Computed values

At the rVV10 level, CuZnO2 in P4mm shows a cell volume per atom of 12 A^3/atom.
According to DFT-PBE, Pb5S2Se2Te in I-4m2 has a cell volume per atom of 41 A^3/atom.
According to BLYP, InGa3P2As2 in Pmm2 (+1% biaxial strain in the (001) plane, other dimensions held) has an effective mass of electrons of 0.04 m_0.
According to DFT-r2SCAN, CdIn2SiO6 in P-6m2 (on the lattice of CdIn2GeO6) has an average nearest-neighbor distance of 1.942 angstrom and an average Si-site bond length (5 nearest neighbors) of 1.860 angstrom.
At the SevenNet-l3i5 (machine-learned potential) level, SiGeN2O in P21 shows a cell volume per atom of 13 A^3/atom.
According to DFT (LDA), a sheet of Bi5SbTe9 (+1% biaxial strain in its plane) has an electron affinity χ of 4.8 eV.
According to HSE06@PBE, WMoSeTe3 in P3m1 (+0.5% biaxial strain in the (0001) plane) (remark: doubtful: the step to a band edge, which was taken from another method's bands, may not hold here) has a theoretical direct gap Eg,dir of 1.224 eV.
At the DFT-PBEsol level, SnSi3C4 in P-43m (-0.5% biaxial strain in the (111) plane) shows a cell volume per atom of 11 A^3/atom.
According to PET-OMat-S+D3(BJ) (machine-learned potential), antifluorite sodium monoxide (+2.4% uniaxial strain along [111], other dimensions held) has an E(ε) − E(0) of 1.985 meV/atom and a uniaxial tensile stress (negative in compression) of 1.905 GPa.
According to DFT-PBE, In4N3As in Amm2 (+2% biaxial strain in the (010) plane) has a density of states N(E) averaged over approximately EF ± 0.2 eV of 0.122 states/eV per atom, an E(ε) − E(0) of 6.900 meV/atom and a mean biaxial stress (tension positive) of 2.969 GPa.
At the DFT-PBEsol level, Li4Co3OF8 in Cm shows a largest local magnetic moment (spin contribution) of 2.538 Bohr magnetons.
At the DFT-PBEsol level, Al2PAs in F-43m shows a ρ_calc of 3.064 g/cm^3, an average nearest-neighbor distance of 2.397 angstrom, a unit cell dimension a of 11.15 angstrom and an average Al-site bond length (4 nearest neighbors) of 2.414 angstrom.
At the DFT-PBEsol level, δ-dinickel silicide shows a unit cell dimension a of 4.905 angstrom, a b-axis length of 3.708 angstrom, a cell length c of 7.005 angstrom, a ρ_calc of 7.585 g/cm^3 and an average nearest-neighbor distance of 2.302 angstrom. Experiment gives it a = 5.009 Å (powder, X-ray diffraction, on the paper's own axes) and a density of 7.4 g/cm³ (300 K).
At the DFT-HSE06 level, InAlBi2 in P-4m2 shows a theoretical band gap of 0.0 eV.
According to DFT-PBEsol, Mg2SbBr in R-3m has a density of states N(E) averaged over approximately EF ± 0.2 eV of 0.053 states/eV per atom.
According to BLYP, Ta3Ga in Pm-3n has a theoretical band gap of 0.0 eV.